r2SCAN+rVV10 run on Pb2SnF6 (space group Cmcm) finished: calculated energy gap = 3.92 eV
hybrid DFT (HSE06) run on trigonal ZrTi(CN₂)N₂ (space group #156) finished: calculated energy gap = 2.28 eV
DFT (r2SCAN) run on LiSbSe2 (space group Fd-3m) finished: calculated energy gap = 1.34 eV
DD-r2SCANH with spin-orbit coupling run on triclinic Sb₂(AsO₄)(PO₄) (space group #2) finished: calculated energy gap = 6.15 eV
DFT (r2SCAN) run on Li4P (space group R-3m) finished: calculated energy gap = 0.00 eV
hybrid DFT (HSE06) run on tetragonal CaBePH (space group #129) finished: calculated energy gap = 1.82 eV
hybrid DFT (HSE06) run on tetragonal MgGa₂GeN₄ (space group #121) finished: calculated energy gap = 3.45 eV
DD-RSH-CAM with spin-orbit coupling run on tetragonal Rb₂SeCl₄ (space group #123) finished: calculated energy gap = 4.84 eV
DFT (r2SCAN) run on Li3Si (space group P63/mmc) finished: calculated energy gap = 0.00 eV
GW (G₀W₀@r2SCAN) run on trigonal SnAsBr (space group #164), start: r²SCAN finished: calculated energy gap = 1.78 eV
DFT (r2SCAN) run on Nd6Ti8O25 (space group P-1) (remark: 4f levels left out) finished: calculated energy gap = 2.74 eV
hybrid DFT (HSE06) run on trigonal Ga₃SbTe₂ (space group #156) finished: calculated energy gap = 0.66 eV
hybrid DFT (HSE06) run on Cs2MgH4 (space group I4/mmm) finished: calculated energy gap = 4.06 eV
hybrid DFT (HSE06) run on rhombohedral LiTlTeO₃ (space group #160) finished: calculated energy gap = 3.56 eV
r2SCAN+rVV10 run on orthorhombic ScRuSb (space group #62) finished: calculated energy gap = 0.00 eV
DFT (r2SCAN) run on cubic YPd₂Al (space group #225) finished: calculated energy gap = 0.00 eV
hybrid DFT (HSE06) run on Rb2GeBr2Cl2 (space group Fmm2) finished: calculated energy gap = 2.49 eV
r2SCAN+rVV10 run on monoclinic BiZrSbS₅ (space group #8) finished: calculated energy gap = 0.77 eV
DFT (r2SCAN) run on cubic LiTiPt₂ (space group #225) finished: calculated energy gap = 0.00 eV
DD-r2SCANH run on hexagonal NaBeP (space group #194) finished: calculated energy gap = 2.57 eV
hybrid DFT (HSE06) run on tetragonal LiCu₂VSe₄ (space group #111) finished: calculated energy gap = 1.61 eV
hybrid DFT (HSE06) run on rhombohedral KNaHF (space group #160) finished: calculated energy gap = 4.68 eV
DFT (r2SCAN) run on triclinic CdZn(SeCN)₄ (space group #1) finished: calculated energy gap = 3.59 eV
GW (G₀W₀@r2SCAN) run on orthorhombic SnO (space group #45), start: r²SCAN finished: calculated energy gap = 2.45 eV; vs experiment: SnO (P4/nmm): band gap 0.7 eV